Calculated properties

Co₂Cu₄Al (C2/m, no. 12), -1% (001) biaxial strain
functional: PBEsol
near-Fermi-level density of states (DOS, window half-width ≈ 0.2 eV): 0.800 states/eV per atom
electron spin polarization in an energy window around E_F: -33.26 %
maximum atom-resolved spin moment: 0.799 μ_B
strain-induced change in total energy: 2.094 meV/atom
half-trace of the in-plane stress tensor (compression negative): -2.829 GPa

Ag2CuSn (Fm-3m), at 4 GPa
functional: LDA
near-Fermi-level density of states (DOS, window half-width ≈ 0.2 eV): 0.217 states/eV per atom
⟨v_F⟩: 11.73 10⁵ m/s

CaAu₅Ga₂ (Immm, no. 71), using the CaAu₅Si₂ cell parameters
functional: PBEsol
near-Fermi-level density of states (DOS, window half-width ≈ 0.2 eV): 0.427 states/eV per atom

cubic perovskite SrFeO3 (Pm-3m), +2% biaxial strain in the (111) plane, other dimensions held
functional: HSE06
near-Fermi-level density of states (DOS, window half-width ≈ 0.2 eV): 0.070 states/eV per atom
electron spin polarization in an energy window around E_F: 99.99 %
maximum atom-resolved spin moment: 3.732 μ_B
experiment: SrFeO3 (Pm-3m): ordered moment 2.96 μB (for Fe, at 2 K, by neutron diffraction, on a single crystal)